Calculated properties

[DFT (PBEsol)] Gd2Co7-type Y2Ni7: density of states within about 0.4 eV of the Fermi level = 1.024 states/eV per atom, spin polarisation near the Fermi level = -15.44 %, largest spin moment on one atom = 0.292 μB [experiment: ordered moment 0.06 μB (polycrystal, for Ni, 4 K, SQUID magnetisation at 50 kOe)]